According to PBE+D3(BJ), ordered Ge0.75Si0.25O2 (P2, no. 3) (applied [001]–[010] shear of +4.5%) has a calculated E_g^dir of 2.152 eV.
At the optB88-vdW level, HfSSe (P3m1, no. 156) ((0001) in-plane biaxial strain of -3.6%, no out-of-plane cell relaxation) (remark: doubtful: the gap is so narrow that the bands may be crossed or inverted) shows a calculated E_g^dir of 1.208 eV.
According to PBE+D3, AgAl5Se8 (F-43m, no. 216) ((001) in-plane biaxial strain of -4.5%, no out-of-plane cell relaxation) has a calculated E_g^dir of 0.769 eV.
According to PBEsol, Cs2HgSe (Fm-3m, no. 225) (using the Cs2HgTe cell parameters) has a calculated E_g^dir of 1.796 eV.
According to PBE+D3(BJ), ordered InTe0.25Se0.5S0.25 (P3m1, no. 156) has a calculated E_g^dir of 0.170 eV.
At the HSE06 level, a freestanding sheet of SnCdSSe (+1.6% in-plane biaxial strain) shows a calculated E_g^dir of 1.351 eV.
Experiment gives ZnTe (P63mc) a band gap of 2.3 eV (nanostructure, micro-photoluminescence of single nanowires at room temperature). At the HSE06@PBE level, wurtzite ZnTe (uniaxial [0001] strain of -3%) shows a calculated E_g^dir of 1.977 eV.
At the HSE06+D3(BJ) level, LuSiGeNbO8 (I-4m2, no. 119) shows a calculated E_g^dir of 4.865 eV.